Calculated properties

crystal	space group	system	observed	theory	remark	result
Na2ScCoO4	P2/m	-	-	DFT (r2SCAN)	-	⟨d$_{NN}$⟩ (Co site, 6-fold coordination) 1.995 Å
InPdPrPt	P6$_{3}$mc, hexagonal	-	-	DFT (PBEsol)	-	density of states within about 0.2 eV of the Fermi energy 2.285 states/eV per atom; spin polarisation in the vicinity of the Fermi level 77.83 %; largest atomic spin magnetic moment 1.901 μB
HgO$_{7}$V$_{2}$Zn	C2, monoclinic	C2 site ordering, fraction of unlike pairs = 33%	-	PET-MAD-S 1.6 (machine-learned potential)	-	maximum phonon frequency at Γ (simulation cell) 902.8 cm^-1; configurational energy relative to the ordered C2 structure containing 100% unlike pairs 28.43 meV/atom
AlB2-type manganese diboride	-	-	volume 7.92 Å³/atom (diffraction)	DFT (LDA)	not the ground state	V/N 7 Å^3/atom
ZnSnSi2O6	R-3	-	-	rev-vdW-DF2	-	CBM effective mass 1.30 m₀
Hf$_{2}$Ir$_{6}$Sc$_{3}$Ta	Cmmm, orthorhombic	-	-	DFT (PBEsol)	-	formation energy per atom -0.9 eV/atom
SrO$_{2}$ (strontium dioxide)	Pnma, orthorhombic	-	-	rMS-RPBEl	-	hole effective mass (harmonic mean over directions) 1.750 m₀
Ni$_{7}$PtSi$_{8}$	Cm, monoclinic	-	-	PET-OMat-S (machine-learned potential)	-	VRH shear modulus G 62.44 GPa; Young's modulus (Voigt–Reuss–Hill average) 166.5 GPa; polycrystalline Poisson's ratio ν (Hill average) 0.333; longitudinal wave speed c$_{L}$ in a polycrystal 6.030 km/s; transverse sound velocity v$_{t}$ of the polycrystalline aggregate 3.016 km/s; Debye temperature (elastic) 433.4 K
S$_{7}$Sn$_{2}$Zn$_{5}$	R3m, rhombohedral	-	-	HISS	doubtful: the gap is so narrow that the bands may be inverted	hole effective mass (harmonic mean over directions) 2.486 m₀
Mn2V3GaS8	R-3m	-	-	DFT (PBEsol)	not the ground state	transverse sound velocity v$_{t}$ of the polycrystalline aggregate 1.595 km/s; Debye temperature (elastic) 206.5 K
KLuO$_{2}$	P6$_{3}$/mmc, hexagonal	10 GPa	-	DFT (PBEsol)	-	V/N 14 Å^3/atom
GaAlAsSb	P2/m	-	-	DFT (r2SCAN)	-	V/N 27 Å^3/atom
Cu2Au3Sn	Cmmm	-	-	HSE12s	-	Debye temperature (elastic) 150.3 K
MAX-phase CGaMo$_{2}$	-	-	-	PET-OMAD-S (machine-learned potential)	-	V/N 13 Å^3/atom
Co$_{6}$In$_{2}$SbSn	P$\bar{6}$m2, hexagonal	-	-	DFT (r2SCAN)	-	V/N 16 Å^3/atom
ZrPt4Se8Te2	P3m1	-	-	optPBE-vdW	-	V/N 24 Å^3/atom
beta-GaS	P63/mmc	-1.5% uniaxial strain along [11-20]	unstrained GaS (P63/mmc): band gap 2.5 eV	r2SCAN+D4	-	theoretical bandgap energy 2.1 eV
AsBiCd$_{2}$Cs$_{2}$	P4mm, tetragonal	-	-	DFT (LDA)	-	incompressibility 28 GPa
Cu$_{2}$Si$_{2}$Sr	I4/mmm, tetragonal	16 GPa	-	DFT (PBEsol)	-	power reflection coefficient at 589 nm 43.38 %; optical constant n at 589 nm 2.157; Im(ñ) at 589 nm 2.296; optical constant n at 193 nm 1.498; Im(ñ) at 193 nm 1.887
Sc5C3N	P63mc	-	-	r2SCANh	-	theoretical bandgap energy 0.7 eV
CoSnO$_{3}$ (cobalt metastannate)	R$\bar{3}$, rhombohedral	-	-	TPSS	-	largest atomic spin magnetic moment 2.628 μB
Ge$_{2}$NbNi	P4/nmm, tetragonal	ferromagnetic	-	AM05	doubtful: it includes the strain energy of another functional's geometry	formation energy per atom -0.4 eV/atom
Al$_{2}$B$_{2}$NP$_{3}$	P3m1, trigonal	-	-	AM05	-	density of states within about 0.2 eV of the Fermi energy 0.089 states/eV per atom
Ba$_{4}$O$_{8}$SbY	Cmmm, orthorhombic	-	-	DFT (r2SCAN)	-	unit-cell parameter a 5.933 Å; length of lattice vector b 13.51 Å; c 5.961 Å; crystal density 6.172 g cm⁻³; average nearest-neighbour interatomic distance 2.226 Å